{"compound": "LaPbO", "space_group": "P4/nmm", "method": "DFT (PBEsol)", "volume [Å³/atom]": 23.5}
{"compound": "Ni6AgSb", "space_group": "P-6m2", "system": "at the lattice parameters of Ni6InSb", "method": "HSE06 hybrid DFT", "net moment [μB/atom]": 0.54}
{"compound": "Ag2CdGeS2Te2", "space_group": "C2", "method": "AM05", "remark": "doubtful: it includes the strain energy of another functional's geometry", "energy of formation [eV/atom]": -0.18}
{"compound": "L12 NbRh3", "method": "r2SCAN+rVV10", "density of states within about 0.2 eV of the Fermi level [states/eV per atom]": 0.522, "mean Fermi velocity [10⁵ m/s]": 5.510}
{"compound": "Ti2NbB2", "space_group": "P4/mbm", "system": "at the lattice parameters of Ti2VB2", "method": "DFT (PBEsol)", "phonon-limited resistivity at 300 K [μΩ cm]": 25.8}
{"compound": "Al5PSb4", "space_group": "I-4", "system": "(001) biaxial strain, ε = -2.4%", "method": "EV93", "computed band gap [eV]": 1.38}
{"compound": "La2NiGa", "space_group": "P4/mmm", "method": "DFT (PBEsol)", "remark": "doubtful: two programs disagree under PBEsol", "Drude plasma energy (along c) [eV]": 4.104, "resistivity times mean free path, ρλ (along c) [10⁻¹⁶ Ω m²]": 14.24}
{"compound": "FePdNi", "space_group": "I4mm", "method": "MACE-MPA-0 (machine-learned potential)", "energy of formation [eV/atom]": -0.04}
{"compound": "Ta3AlC2 MAX phase", "system": "+1.5% uniaxial deformation along [1-100]", "method": "DFT (PBEsol)", "remark": "without LO-TO splitting", "top optical phonon [cm-1]": 700}
{"compound": "Sr2CuO4", "space_group": "I4/mmm", "system": "pressure: 16 GPa", "method": "optB86b-vdW", "density of states within about 0.2 eV of the Fermi level [states/eV per atom]": 0.410}
{"compound": "MgZnO2", "space_group": "R3m", "system": "at 4 GPa", "method": "rigid-ion Morse (force field)", "volume [Å³/atom]": 11.6}
{"compound": "BiCuO2", "space_group": "P63/mmc", "method": "HSE06 hybrid DFT", "computed band gap [eV]": 1.51}
{"compound": "Ni8N", "space_group": "Fm-3m", "method": "MACE-MPA-0 (machine-learned potential)", "shear modulus (Hill average) [GPa]": 84.39, "Young's modulus (Hill average) [GPa]": 224.7, "elastic constant C11 [GPa]": 301.9, "elastic constant C12 [GPa]": 181.8, "elastic constant C44 [GPa]": 106.0, "Poisson's ratio (Hill average)": 0.331}
{"compound": "Ta2RhNiCu2Al2", "space_group": "P-4m2", "system": "at the lattice parameters of Hf2RhNiCu2Al2", "method": "r2SCAN meta-GGA", "mean distance to the nearest neighbour [Å]": 2.659, "mean distance from the Ta site to its 14 nearest neighbours [Å]": 2.848}
{"compound": "Cd2Zn2SeTe3", "space_group": "P3m1", "method": "PET-OMat-S (machine-learned potential)", "remark": "without LO-TO splitting", "top optical phonon [cm-1]": 184}
{"compound": "LaLu3Se4F4", "space_group": "Imm2", "system": "at the lattice parameters of LaLu3S4F4", "method": "r2SCAN meta-GGA", "mean distance to the nearest neighbour [Å]": 2.456, "mean distance from the Se site to its 12 nearest neighbours [Å]": 2.959}
{"compound": "Fe2P2O7", "space_group": "C2/m", "method": "PET-OMat-S (machine-learned potential)", "remark": "doubtful: it relaxed to a cell whose proportions differ from the given one's by over 8%", "volume [Å³/atom]": 11.5, "experiment": "Fe2P2O7 (P21/c): volume = 11.11 Å³/atom (298 K, diffraction)"}
{"compound": "Rh2O3(II)-type indium(III) oxide", "system": "-0.75% uniaxial deformation along [010]", "method": "GW (G₀W₀@PBE)", "computed smallest direct gap [eV]": 1.915, "experiment": "unstrained In2O3 (bixbyite, Ia-3): band gap = 2.9 eV (direct)"}
{"compound": "MgMoRh2", "space_group": "P4/mmm", "method": "r2SCAN meta-GGA", "density [g/cm³]": 9.214, "mean distance to the nearest neighbour [Å]": 2.695, "lattice constant a [Å]": 2.865, "lattice constant c [Å]": 7.157, "mean distance from the Rh site to its 12 nearest neighbours [Å]": 2.757}
{"compound": "AgBi3Se6", "space_group": "P-1", "method": "HSE03", "computed band gap [eV]": 0.00}
{"compound": "ScInGa2N4", "space_group": "R-3m", "system": "(0001) biaxial strain, ε∥ = +2.4%, ε⊥ = 0", "method": "DFT (PBEsol)", "energy relative to the unstrained cell [meV/atom]": 18.77, "mean in-plane stress, positive in tension [GPa]": 11.32}
{"compound": "BaMg6In2", "space_group": "P4/mmm", "method": "HSE06 hybrid DFT", "bulk modulus [GPa]": 36}
{"compound": "In5PSb4", "space_group": "R3m", "system": "(0001) biaxial strain, ε = -3%", "method": "DFT (PBEsol)", "remark": "without LO-TO splitting", "top optical phonon [cm-1]": 300}
{"compound": "HfV2C2", "space_group": "R-3m", "method": "PET-MAD-S 1.6 (machine-learned potential)", "energy of formation [eV/atom]": -0.70}